Computed values

Q: What does DFT (PBE) give for CoNaO₂ in Pmmn (+1% uniaxial strain parallel to [001])?
A: The largest atomic spin magnetic moment is 1.597 μ_B, the strain energy is 0.471 meV atom⁻¹ and the σ_uniaxial (tensile > 0) is 1.573 GPa.

Task: estimate the r2SCAN meta-GGA result for MgFeCr4O8 in Imm2.
Answer: largest atomic spin magnetic moment 3.565 μ_B

Q: What does PBE+U give for O₁₆Sr₄V₆W in I4̄3m?
A: The largest atomic spin magnetic moment is 1.900 μ_B.

Q: What does r2SCAN meta-GGA give for Ni₃O₆Te in R3?
A: The largest atomic spin magnetic moment is 1.666 μ_B.
When it is measured, the ordered moment is 1.93 μB (for Ni, taken as equal on the three Ni sites, at 1.5 K, by neutron diffraction, on a powder).

Task: estimate the r2SCAN meta-GGA result for Mn₂Na₆O₇ in Pc.
Answer: largest atomic spin magnetic moment 3.400 μ_B

Q: What does DFT (PBEsol) give for CdMnTe₂ in R3m (remark: not the ground state)?
A: The largest atomic spin magnetic moment is 4.259 μ_B.

Task: estimate the DFT-LDA result for Cl₂Cr in Pnn2.
Answer: largest atomic spin magnetic moment 3.370 μ_B
In experiments on Cl2Cr (Pnnm), the ordered moment is 3.68 μB (for Cr, 4.2 K).

Task: estimate the HSE06 hybrid DFT result for CrMo₂N₆Zr₃ in P3m1 (remark: not the ground state).
Answer: largest atomic spin magnetic moment 2.323 μ_B